We ran PBEsol on Zn2CdCa3N2As2 (space group Pm, monoclinic) and found that its average volume per atom is 18 A^3/atom.

We ran r2SCAN on Zn4Hg3S3Te4 (space group R3m, rhombohedral) and found that its average volume per atom is 27 A^3/atom.

We ran HSE06 on Ca2Si3O8 (space group C2/m) and found that its average volume per atom is 10 A^3/atom.

We ran PBEsol on Al7Ni2Nb2Ta (space group Cm, monoclinic) (+1% isotropic strain within the (100) plane) and found that its average volume per atom is 15 A^3/atom.

We ran rVV10 on KSbSeTe (space group R3m, rhombohedral) and found that its average volume per atom is 33 A^3/atom.

When Cu4Fe3 (space group R3, rhombohedral) is calculated with EAM (force field), the average volume per atom is 12 A^3/atom.

When Ni6SiGe (space group P4/mmm) (+2% uniaxial strain along [100]) is calculated with r2SCAN, the average volume per atom is 11 A^3/atom.

When MoMn2 (space group P63/mmc, hexagonal) is calculated with PBEsol, the average volume per atom is 12 A^3/atom.

We ran SevenNet-0 (machine-learned potential) on GaHf4Se8 (space group F-43m, cubic) and found that its average volume per atom is 25 A^3/atom.

We ran MACE-MPA-0+D3(BJ) (machine-learned potential) on GaFeI6 (space group Cm, monoclinic) and found that its average volume per atom is 40 A^3/atom.

We ran rVV10 on C20H10Cl8O4 (space group P-1, triclinic) and found that its average volume per atom is 13 A^3/atom.

We ran r²SCAN+SOC on HfZr2N2 (space group Immm) and found that its average volume per atom is 14 A^3/atom.

We ran PBEsol on ZrHf4N4 (space group I4/m, tetragonal) (-0.5% isotropic strain within the (001) plane) and found that its average volume per atom is 13 A^3/atom.

When W (space group Pm-3n, cubic) (+1% uniaxial deformation along [111]) is calculated with GFN1-xTB (tight binding), the average volume per atom is 18 A^3/atom. When unstrained W (Pm-3n) is measured, the volume is 16.42 Å³/atom (diffraction).

We ran PET-MAD-S 1.6 (machine-learned potential) on Zn3SSeTe (space group Imm2) (-1.5% uniaxial strain along [010]) and found that its average volume per atom is 23 A^3/atom.

When AuCuTl2I6 (space group I4/mmm, tetragonal) is calculated with PET-OMAD-S (machine-learned potential), the average volume per atom is 35 A^3/atom.

We ran r2SCAN on Hf3WS4Se4 (space group R3m, rhombohedral) and found that its average volume per atom is 23 A^3/atom.

We ran SevenNet-l3i5 (machine-learned potential) on Sr2UPbO6 (space group Fm-3m) and found that its average volume per atom is 18 A^3/atom.

We ran r2SCAN on hcp Ni (space group P63/mmc, hexagonal) and found that its average volume per atom is 11 A^3/atom. Experimentally, Ni (Fm-3m) has a volume of 10.94 Å³/atom (diffraction).

We ran r2SCAN on ordered Hg0.5Zn0.5Se0.5Te0.5 (space group Pmn21, orthorhombic) and found that its average volume per atom is 29 A^3/atom.

When SnCa2O4 (space group Pnma, orthorhombic) is calculated with rigid-ion Morse (force field), the average volume per atom is 15 A^3/atom. When SnCa2O4 (Pbam) is measured, the volume is 13.02 Å³/atom (diffraction).

When PbSi6CGe6 (space group Cm, monoclinic) (+1% isotropic strain within the (001) plane) is calculated with PET-OMAD-S (machine-learned potential), the average volume per atom is 20 A^3/atom.

When ZrMgF6 (space group P4/mmm, tetragonal) (P4/mmm-type order, 33% pairs of dissimilar atoms) is calculated with HSE06, the average volume per atom is 17 A^3/atom.

When Ni4FeV (space group Cmmm, orthorhombic) is calculated with PBEsol (remark: doubtful), the average volume per atom is 11 A^3/atom.